monoclinic CaInF5 (calcium indium fluoride) (C2/c), Mg atom occupying an In lattice site (Mg_In); r²SCAN with HSE06 band edges (remark: further charges may be stable); unpaired electrons (charge 0) 1; unpaired electrons (charge -1) 0.00
MgO (magnesium monoxide), N atom occupying an O lattice site (N_O); r²SCAN with HSE06 band edges; emission width at 300 K (electron capture at charge 0) 0.72 eV
skutterudite iridium triphosphide, As atom occupying a P lattice site (As_P), in the growth that favours it most; r²SCAN with HSE06 band edges; formation energy with Fermi level at valence band top (charge 0) 0.19 eV; formation energy with Fermi level at valence band top (charge -2) 2.12 eV
monoclinic ZrGe2O6 (C2/c), O vacancy (V_O), site 8f at 0.13 0.49 0.95; r²SCAN with HSE06 band edges; unpaired electrons (charge +2) 0.00; unpaired electrons (charge 0) 0.00; unpaired electrons (charge -1) 1; unpaired electrons (charge -2) 0.00
cubic Ta6SnSb (tantalum tin antimonide) (Pm-3), (211) face, top layer 2 Ta, then Ta2SnSb; r2SCAN meta-GGA; tensile surface stress averaged over directions 1.7 N/m
tetragonal NaZnP (sodium zinc phosphide) (P4/nmm), Na self-interstitial (Na_i), in the growth that favours it most; r²SCAN with HSE06 band edges; formation energy with Fermi level in mid gap 1.55 eV
Sr2Ge3O8 (C2/m), N on O's site, site 4i at 0.09 0 0.4, in the growth that favours it most; r²SCAN with HSE06 band edges; formation energy with Fermi level at valence band top (charge +1) 2.57 eV; formation energy with Fermi level at valence band top (charge 0) 3.15 eV; formation energy with Fermi level at valence band top (charge -1) 5.21 eV
defect chalcopyrite CdAl2Te4, Te vacancy (V_Te), in the growth that favours it most; r²SCAN+rVV10 with HSE06 band edges; formation energy with Fermi level at valence band top (charge +2) 0.46 eV; formation energy with Fermi level at valence band top (charge 0) 1.94 eV; formation energy with Fermi level at valence band top (charge -1) 3.44 eV; formation energy with Fermi level at valence band top (charge -2) 5.33 eV
rhombohedral K3Au3Sb2 (potassium gold antimonide) (R-3m), Co atom occupying an Au lattice site (Co_Au); r²SCAN+rVV10 with HSE06 band edges; zero phonon line (electron capture at charge +1) 1.05 eV; relaxation energy (electron capture at charge +1) 0.14 eV; emission peak if radiative (electron capture at charge +1) 0.91 eV; emission width at 300 K (electron capture at charge +1) 0.20 eV
okayamalite (Ca2SiB2O7), Ca vacancy (V_Ca); DD-RSH-CAM; transition level above valence band (-1/-2) 3.76 eV; transition level below conduction band (-1/-2) 6.03 eV
orthorhombic intermetallic PuPt (Cmcm), (010) face, top layer Pu, then Pt; r2SCAN meta-GGA; surface energy 1.0 J/m²
Mg3SbN (Pm-3m), (210) surface, ending in half a plane of MgSb over Mg2N, from the bulk band edges; r2SCAN meta-GGA; ionization potential 4.5 eV
orthorhombic Ba5Si2N6 (P2_12_12_1), K atom occupying a Ba lattice site (K_Ba), site 4a at 0.17 0.74 0.23; r²SCAN with HSE06 band edges (remark: further charges may be stable); zero phonon line (electron capture at charge 0) 1.91 eV; relaxation energy (electron capture at charge 0) 0.50 eV; mean phonon energy (electron capture at charge 0) 57 meV; lower bound on the Huang Rhys factor (electron capture at charge 0) 8.7; classical barrier to nonradiative capture (electron capture at charge 0) 1.01 eV; emission peak if radiative (electron capture at charge 0) 1.42 eV
orthorhombic DyCrB4 (dysprosium chromium boride) (Pbam), (211) face, top layer DyCrB4, then DyCrB4; r2SCAN meta-GGA; work function 4.1 eV
MgCd7Te8 (F-43m), (110) surface, ending in Cd4Te4 over MgCd3Te4, from the bulk band edges; HSE06 hybrid DFT; electron affinity 4.1 eV
cuprite dicopper oxide, Co interstitial migration, q = 0, unpaired electrons: 3; r2SCAN meta-GGA (remark: The search reached its limit of time before it had tried every likely hop, so a lower path is likelier than usual; Not every hop of the path was converged in the final supercell); migration barrier (in all three dimensions) 0.76 eV
orthorhombic CuAuIn2S4 (copper gold indium sulfide) (Fmm2), F atom occupying a S lattice site (F_S), site 8d at 0.22 0 0.86; r²SCAN with HSE06 band edges; transition level above valence band (+1/-1) 1.53 eV; transition level below conduction band (+1/-1) 0.22 eV
ullmannite-type IrSbSe (P2_13), Se vacancy (V_Se), in the growth that favours it most; r²SCAN with HSE06 band edges (remark: further charges may be stable); formation energy with Fermi level at valence band top (charge +2) 1.73 eV; formation energy with Fermi level at valence band top (charge +1) 2.22 eV; formation energy with Fermi level at valence band top (charge 0) 2.81 eV; formation energy with Fermi level at valence band top (charge -1) 4.38 eV
Ba2Ru3O9 (I23), (111) surface, ending in BaO3 over 3 O; r2SCAN meta-GGA; work function 4.6 eV
rhombohedral Pb2ZrTiO6 (lead zirconate titanate 50/50) (R3m), Cu interstitial defect (Cu_i); HSE06 hybrid DFT; transition level above valence band (+3/+2) 0.51 eV; transition level below conduction band (+3/+2) 3.39 eV; transition level above valence band (+2/+1) 1.93 eV; transition level below conduction band (+2/+1) 1.97 eV
orthorhombic Ti3VC3 (titanium vanadium carbide) (Cmcm), (110) face, top layer a half-occupied layer of TiC, then TiC and, on the other side, top layer a half-occupied layer of TiC, then V; r2SCAN meta-GGA; mean surface energy 2.87 J/m²; mean tensile surface stress averaged over directions 1.0 N/m
monoclinic AgHgPS4 (Pc), (001) face, top layer a half-occupied layer of Hg, then S, from the bulk band edges; HSE06 hybrid DFT; ionization potential 6.5 eV
delafossite LaCuO2, Cu interstitial migration, ion charge: 1, path: the easiest; r²SCAN on a learned potential's paths; migration barrier 0.52 eV
Cs2AgAuCl6 (I4/mmm), neutral Cs vacancy, Cs-rich; r²SCAN+rVV10; unrelaxed formation energy 5.30 eV
Sc2W3O12 (Pbcn); r2SCAN meta-GGA; volume 18 Å³ per atom [lab value: volume 17.89 Å³/atom (diffraction)]
BaW2TeO9 (P21), Nb on W's site, site 2a at 0.28 0.52 0.26; HSE06 hybrid DFT; transition level above valence band (+1/-1) 1.22 eV; transition level below conduction band (+1/-1) 3.39 eV
monoclinic Cd2ZnTe3 (cadmium zinc telluride) (Cc), In atom occupying a Cd lattice site (In_Cd), site 4a at 0.0 0.25 0.5; HSE06 hybrid DFT (remark: further charges may be stable); transition level above valence band (+1/0) 1.75 eV; transition level below conduction band (+1/0) 0.01 eV
tetragonal Ca5Si3 (calcium silicide) (I4/mcm), (112) face, top layer 2 Ca, then Ca and, on the other side, top layer Ca, then 2 Ca; r2SCAN meta-GGA; mean surface energy 0.81 J/m²; mean tensile surface stress averaged over directions 0.9 N/m
orthorhombic ordered Cd0.5Zn0.5S (Pmc2_1), S-on-Zn antisite (S_Zn); r²SCAN with HSE06 band edges (remark: further charges may be stable); transition level above valence band (+2/+1) 0.35 eV; transition level below conduction band (+2/+1) 2.26 eV; transition level above valence band (+1/0) 0.60 eV; transition level below conduction band (+1/0) 2.01 eV; transition level above valence band (0/-2) 1.69 eV; transition level below conduction band (0/-2) 0.92 eV
Cu2CdSi0.625Ge0.375S4 (Pmn2_1), random-alloy phase; r2SCAN meta-GGA; energy of formation -0.6 eV per atom
monoclinic zirconium oxide (P2_1/c), C–Ge defect pair (C_O–Ge_Zr); r2SCAN meta-GGA (remark: some electrons of C_O–Ge_Zr(-4) may be the host's own); metastable transition level above valence band (-3/-4) 3.99 eV
tetragonal ordered Mg0.5Zn0.5Te (I-42d), Te-on-Zn antisite (Te_Zn), in the growth that favours it most; r²SCAN+rVV10 with HSE06 band edges; formation energy with Fermi level at valence band top (charge +2) 0.80 eV; formation energy with Fermi level at valence band top (charge +1) 1.07 eV; formation energy with Fermi level at valence band top (charge 0) 1.75 eV; formation energy with Fermi level at valence band top (charge -1) 3.39 eV; formation energy with Fermi level at valence band top (charge -2) 5.07 eV